Computed values

Compound & Symmetry & System & Functional & Remark & Result & observed \\
\hline
ReSi12W5 & #67 & (001)-oriented surface & r2SCAN & on (001), nearest to Re & activation barrier Ea for dissociative adsorption of H2(g) calculated with the r2SCAN functional 0.08 eV & - \\
RbFeSe2 & C2/c & (010) surface & r2SCAN+rVV10 & - & surface formation energy 0.2 J/m2 & - \\
FeGa2Ni5 & #123 & H at an interstitial site (H_i) & r2SCAN & - & single-atom hydrogen binding energy in the host 0.33 eV; volume change on inserting one H atom 1.7 Å³; change in total cell magnetisation on addition of one hydrogen atom -0.74 Bohr magnetons; drop in the cell's total magnetization with one H atom added 0.74 Bohr magnetons & - \\
LaMo2O9Sb & #15 & - & r2SCAN & - & ρ 4.45 g cm⁻³; decomposition energy (negative if stable) -5 meV per atom; crystal binding energy relative to isolated atoms 5.72 eV atom⁻¹ & - \\
GeN4Ti5 & #166 & - & r2SCAN & - & magnetization M 0.0 μ_B/atom & - \\
InNb2S4 & #166 & - & r2SCAN+rVV10 & - & mean atomic volume 20 Å3/atom & - \\
Cu3Nb7Pb4 & #71 & - & r2SCAN+U & - & magnetization M 0.0 μ_B/atom & - \\
Ni2SiZn & #225 & - & r2SCAN & - & ρ 7.87 g cm⁻³; decomposition energy (negative if stable) 59 meV per atom; crystal binding energy relative to isolated atoms 4.23 eV atom⁻¹; N(EF) 0.40 per eV per atom & - \\
Ti8O13 & R-3 & (11-23) surface & r2SCAN+U & - & adsorption energy for H2O bound to a cationic metal or metalloid centre -0.98 eV; adsorption energy for NH3 bound to a cationic metal or metalloid centre -1.18 eV; E_ads(H2O) − E_ads(NH3) on a metal or metalloid ion 0.20 eV & - \\
AlCu2GaO4 & #15 & - & HSE06 & - & computed direct gap Eg^dir 3.02 eV; ρ 5.71 g cm⁻³; decomposition energy (negative if stable) 6 meV per atom & - \\
4H-silicon carbide & - & - & QSGW with the vertex & - & Eg (QSGW with vertex corrections) 3.65 eV; lowest direct QP bandgap (QSGW incl. vertex correction) 4.86 eV & band gap 3.26 eV (4H polytype); SiC (cubic, F-43m): smallest direct gap 6.0 eV (300 K) \\
KO5PdRbTe & #11 & - & HSE06 & - & computed band gap 3.5 eV & - \\
AuNdS2 & #166 & (0001)-oriented surface & r2SCAN+rVV10 & - & surface formation energy 0.4 J/m2 & - \\
titanyl sulfate & #85 & (111)-oriented surface & r2SCAN+U+rVV10 & - & surface formation energy 0.8 J/m2 & - \\
Au2Cd8HgLa & #141 & - & r2SCAN & - & mean atomic volume 22 Å3/atom & - \\
vanadium dioxide & #74 & - & r2SCAN+U & - & formation energy from the elements -2.4 eV atom⁻¹ & VO2 (II): formation enthalpy -721 kJ/mol (298 K) \\
I6LaSb & #1 & - & r2SCAN & - & formation energy from the elements -1.0 eV atom⁻¹ & - \\
Rb2B10O14(OH)4·H2O & #2 & neutral O-site vacancy (V_O), O-rich & r2SCAN & - & defect formation energy 3.6 eV & - \\
IrOs & #129 & - & r2SCAN & - & magnetization M 0.0 μ_B/atom & - \\
PbAs2O6 & P-31m & - & r2SCAN & - & magnetization M 0.0 μ_B/atom & - \\
Al3CuNb2 & #166 & - & r2SCAN & - & K0 163 GPa & - \\
Li2O & P-31m & - & HSE06 & - & computed band gap 4.9 eV & Li2O (Fm-3m): band gap 8.0 eV \\
Pd3Se & #63 & - & r2SCAN & - & mean atomic volume 17 Å3/atom & - \\
BePo & P63mc & - & r2SCAN & - & formation energy from the elements -0.1 eV atom⁻¹ & - \\